First-principles data

Co3Fe2Ni3 [P4mm]; PBEsol; density of states within about 0.2 eV of the Fermi energy: 0.811 states/eV per atom; spin polarization near the Fermi level: -53.49 %; maximum spin magnetic moment on a single atom: 2.666 Bohr magnetons
MoW [Cmmm]; PBEsol; density of states within about 0.2 eV of the Fermi energy: 0.532 states/eV per atom; average Fermi velocity: 7.770 10⁵ m/s
Ir8NbTa3 [P3m1], keeping the Ta3NbCo8 lattice; LAK; density of states within about 0.4 eV of the Fermi energy: 0.690 states/eV per atom
PtS4Zr, 2D form, -1% in-plane uniaxial strain perpendicular to the shortest lattice vector; HSE06@PBE; CBM depth below vacuum: 4.88 eV
luzonite-type As4GaIn3 [P-43m], +3% (001) biaxial strain, out-of-plane dimension fixed; PBE; calculated electronic band gap: 0.00 eV [expt.: unstrained As4GaIn3 (alloy, F-43m): band gap 0.57 eV (13 K, photoluminescence)]
Al9Ta2Ti [Fmmm], +0.5% biaxial strain parallel to (001); PET-OMat-S (machine-learned potential); cell volume per atom: 16.1 Å3/atom
Cu2KO3Rb [R-3m], 3 GPa; PBE; density of states within about 0.2 eV of the Fermi energy: 0.525 states/eV per atom
Fe5Co6Pt2Ni [P4mm]; PBE; net magnetic moment μ: 1.82 Bohr magnetons per atom
Hf3N4Zr [Imm2], +2% [010] uniaxial strain; r2SCAN; cell length a: 3.136 Å; unit-cell parameter b: 11.08 Å; lattice constant c: 5.433 Å; ρ_calc: 12.01 g cm⁻³; mean distance to the closest neighbouring atom: 2.267 Å; distance from hafnium to the closest atom in its first coordination shell: 2.260 Å
Cd4SSe3 [Pmmm]; vdW-DF-C09; calculated electronic band gap: 0.00 eV
Bi5SbSe2Te7 [P3m1]; LDA (remark: doubtful: it includes the strain energy of another functional's geometry); E_f: -0.21 eV/atom
white tin (Sn), +1% biaxial strain parallel to (001); GFN1-xTB (tight binding); cell volume per atom: 22.6 Å3/atom [expt.: unstrained Sn (I41/amd): volume 27.05 Å³/atom (diffraction)]
RhY2Zn [P4/mmm], -3% biaxial strain parallel to (001); PBE; cell length a: 3.401 Å; lattice constant c: 7.266 Å; ρ_calc: 6.839 g cm⁻³; mean distance to the closest neighbouring atom: 2.987 Å; distance from yttrium to the closest atom in its first coordination shell: 2.960 Å; distance from yttrium to the furthest atom in its first coordination sphere: 3.813 Å
InTe, 2D form; RPBE; ionization potential (IP): 5.33 eV
PY [F-43m]; PET-MAD-S 1.6 (machine-learned potential); cell volume per atom: 31.1 Å3/atom [expt.: PY (Fm-3m): volume 22.57 Å³/atom (diffraction)]
TaVP2 [C2], +1% biaxial strain in the (001) plane, other dimensions held; PET-OMAD-S (machine-learned potential); ΔE vs. the undeformed cell: 4.115 meV atom⁻¹; average of the two in-plane principal stresses (tension taken as positive): 4.497 GPa